Computed values

According to MS2, fluorapatite (calcium fluoride phosphate) has a formation energy of -3.1 eV/atom. Measurements on it find a formation enthalpy of -13744 kJ/mol for Ca10(PO4)6F2, or -3.3916 eV/atom (apatite, 298.15 K).

According to revPBE+D3, TiAl3-type Pt<sub>3</sub>V has a volume of 14 Å³/atom. In experiments on it, the volume is 14.36 Å³/atom (diffraction).

According to vdW-DF3-opt2, rock-salt zirconium carbide (space group Fm-3m) has a lattice constant a of 4.690 Å. Experiment gives ZrC (Fm-3m) a = 4.698 Å (face-centred cubic).

According to DFT-r2SCAN, chromium germanium carbide MAX phase has a volume of 12 Å³/atom.

According to DFT (LDA), cerium tetraboride (CeB<sub>4</sub>) (space group P4/mbm) has a spin moment of Ce of 0.00 μB.

According to revPBE+D3, Mn2ZnAs2 (space group P-3m1) (remark: D3 may have made this false) has a spin moment of Mn of 3.37 μB.

At the r2SCAN0 level, BN (space group F-43m) shows an isotropic shear modulus of 425 GPa, an isotropic Young's modulus of 950 GPa, an isotropic Poisson's ratio of 0.118, an elastic constant C11 of 866 GPa, an elastic constant C12 of 189 GPa and an elastic constant C13 of 189 GPa. Measurements on it find a shear modulus of 410 GPa (zincblende, ceramic, resonance ultrasound spectroscopy with micromechanics correction), a Young's modulus of 850 GPa (cubic, polycrystal, bulk, 100 nm indent depth, nanoindentation), a Poisson's ratio of 0.15 (cubic), a C11 of 820 GPa (cubic, 298 K) and a C12 of 190 GPa (cubic (c-BN)).

According to revPBE+D3, AuCd-type MoPt has a volume of 15 Å³/atom.

According to optB88-vdW, molybdenum antimonide (Mo<sub>3</sub>Sb<sub>7</sub>) (space group Im-3m) has a magnetic moment of 0.0 μB/atom.

At the BLYP level, ferroelectric lithium niobate (space group R3c) shows an electronic permittivity of 5.14. Measurements on LiNbO3 (R3c) find an electronic permittivity of 4.5 (single crystal, at 1060 nm, square of refractive index at 1.06 um).

According to DFT-r2SCAN, AsCs<sub>3</sub>Nb<sub>2</sub>Se<sub>11</sub> (space group Cc) has a volume of 33 Å³/atom. Experiment gives AsCs3Nb2Se11 (Cc) a volume of 31.08 Å³/atom (diffraction).

According to DFT-r2SCAN, L12 Cu<sub>3</sub>Pd (space group Pm-3m) has a volume of 12 Å³/atom. As measured, Cu3Pd (Pm-3m) has a volume of 12.56 Å³/atom (diffraction).

At the DFT (LDA) level, braunite Mn<sub>7</sub>O<sub>12</sub>Si shows a lattice constant a of 9.246 Å and a lattice constant c of 18.225 Å. In the lab, it shows a = 9.432, c = 18.703 Å (braunite, single crystal, X-ray diffraction).

At the vdW-DF-cx level, alpha-titanium shows a bulk modulus of 119 GPa. In the lab, Ti (P63/mmc) shows a bulk modulus of 110 GPa (polycrystal, 99.0% Ti, annealed bar).

According to revTPSS, iron aluminate spinel has a spin moment of Fe of 3.17 μB.

At the revPBE level, C15 Cr<sub>2</sub>Nb (space group Fd-3m) shows a bulk modulus of 220 GPa. In experiments on it, the bulk modulus is 229.4 GPa (experiment quoted from Chu et al. 1995).

According to revPBE, lead chromate (PbCrO<sub>4</sub>) (space group P2<sub>1</sub>/c) (remark: it relaxed far from the starting structure) has a bulk modulus of 19 GPa. Experiment gives it a bulk modulus of 57 GPa (powder, 295 K, X-ray diffraction in a diamond cell).

At the HSEsol level, Sr3Cu2Sc2O5S2 (space group I4/mmm) shows a computed least direct gap of 3.16 eV. Experimentally, Sr3Cu2Sc2O5S2 (I4/mmm) has a band gap of 3.14 eV (undoped).

At the DFT-PBE level, rhombohedral boron carbide (space group R-3m) shows a static dielectric constant of 9. Experimentally, it has a static permittivity of 10 (rhombohedral).

According to DFT (LDA), Cr3C2 (space group Pnma) has a formation energy of -0.2 eV/atom. In experiments on it, the formation enthalpy is -0.1769 eV/atom.

At the DFT (LDA) level, rutile GeO2 (space group P42/mnm) shows a lattice constant a of 4.379 Å and a lattice constant c of 2.865 Å. In experiments on it, a = 4.395, c = 2.852 Å (argutite (tetragonal)).

At the r2SCAN+D3 level, euclase (AlBeHO<sub>5</sub>Si) shows a formation energy of -2.8 eV/atom. Experimentally, it has a formation enthalpy of -2533 kJ/mol (euclase, 298 K).

At the DFT-PBEsol level, Ge<sub>3</sub>V<sub>5</sub> (space group I4/mcm) shows a volume of 13 Å³/atom. Experiment gives Ge3V5 (P63/mcm) a volume of 14.23 Å³/atom (diffraction).

According to revPBE, Al<sub>2</sub>Mg<sub>3</sub>O<sub>12</sub>Si<sub>3</sub> (space group Ia-3d) has a computed least direct gap of 4.91 eV. In the lab, it shows a band gap of 8.7 eV (pyrope, 300 K, normal-incidence specular reflectance).

According to DFT-PBE, Ag<sub>11</sub>KO<sub>16</sub>V<sub>4</sub> (space group Pbca) has a volume of 15 Å³/atom.

According to SCAN, C40 niobium disilicide (space group P6<sub>2</sub>22) has a magnetic moment of 0.0 μB/atom.

According to BLYP, chalcopyrite copper gallium diselenide (space group I-42d) has a longitudinal speed of sound of 4.13 km/s, a transverse speed of sound of 2.33 km/s and a Debye temperature of 264 K. In the lab, it shows a Debye temperature of 280 K (chalcopyrite).

At the GLLB-SC level, indium(I) iodide (InI) (space group Cmcm) (structure from r2SCAN with the rVV10 vdW correction) shows a computed least direct gap of 1.87 eV.

At the B3LYP level, spinel FeO<sub>4</sub>V<sub>2</sub> shows a computed band gap of 2.3 eV.

According to r2SCANh, Magnéli phase tetratitanium heptoxide has a computed least direct gap of 1.02 eV.

According to revPBE, CuCrO2 (space group R-3m) has a spin moment of Cr of 2.38 μB. As measured, CuCrO2 (R-3m) has an ordered moment of 2.8 μB (single crystal, for Cr, 5 K, neutron diffraction).

According to B3LYP, Sr2CdGe2OS6 (space group P-421m) has a volume of 26 Å³/atom.